Computed values

Rb3Zn3H2F7 [Pmmm]
functional: HSE
theoretical bandgap: 3.9 eV

wurtzite InP [P63mc]
functional: rev-vdW-DF2
theoretical bandgap: 0.5 eV
expt.: InP (P63mc): band gap 1.42 eV (nanostructure, 300 K, photoluminescence)

trigonal Lu4Ir2Sb3 [P-3m1]
functional: r²SCAN
theoretical bandgap: 0.0 eV

Rb3AgPdO4 [C2/m]
functional: HSE
theoretical bandgap: 1.5 eV

trigonal ordered Sc0.5Al0.5N [P3m1]
functional: HSE
theoretical bandgap: 4.5 eV

tetragonal Ba4O3(O2) [P4mm]
functional: GGA-PBEsol
theoretical bandgap: 2.2 eV

trigonal In2AsSeBr [P3m1]
functional: HSE
theoretical bandgap: 0.8 eV

monoclinic BaBe2(PO4)2 [P21/c]
functional: r²SCAN
theoretical bandgap: 6.4 eV

CuAuH2S2 [P2/c]
functional: DD-r2SCANH with spin-orbit coupling
theoretical bandgap: 2.7 eV

tetragonal CsHgCl3 [I4/mcm]
functional: HSE
theoretical bandgap: 1.4 eV

Cs2BrClF2 [I4mm]
functional: HSE
theoretical bandgap: 4.3 eV

rhombohedral Rb4Ta3SbO12 [R-3m]
functional: G0W0 with spin-orbit coupling
theoretical bandgap: 5.2 eV

monoclinic BaSeS [Cc]
functional: vdW-DF-cx
theoretical bandgap: 1.0 eV

tetragonal ordered Cd0.5Zn0.5S [I-42d]
functional: HSE
theoretical bandgap: 2.6 eV

RbPb(CO3)Cl [P-6m2]
functional: DD-r2SCANH with spin-orbit coupling
theoretical bandgap: 4.5 eV

tetragonal Cs2CdO2 [I4/mmm]
functional: G0W0 with spin-orbit coupling
theoretical bandgap: 3.8 eV

rhombohedral PbBeGeO4 [R3]
functional: DD-r2SCANH with spin-orbit coupling
theoretical bandgap: 6.2 eV

cubic K3Y2V3O12 [Ia-3d]
functional: HSE
theoretical bandgap: 5.1 eV

orthorhombic GeIBr [Pnma]
functional: HSE
theoretical bandgap: 3.0 eV

orthorhombic TeF4 [P212121]
functional: HSE
theoretical bandgap: 5.7 eV

SbTeI [C2/m]
functional: GW (G0W0@r2SCAN)
theoretical bandgap: 1.4 eV
expt.: SbTeI (phase not stated): optical gap 1.28 eV (in the basal plane, E perpendicular to c)

RbTl2BS3 [P21]
functional: r2SCAN+rVV10
theoretical bandgap: 2.4 eV

berlinite (AlPO4) [P3121]
functional: DD-r2SCANH
theoretical bandgap: 10.6 eV
expt.: AlPO4 (phase not stated): optical gap 8.1 eV

K2ZrWO6 [Fm-3m]
functional: r²SCAN
theoretical bandgap: 2.4 eV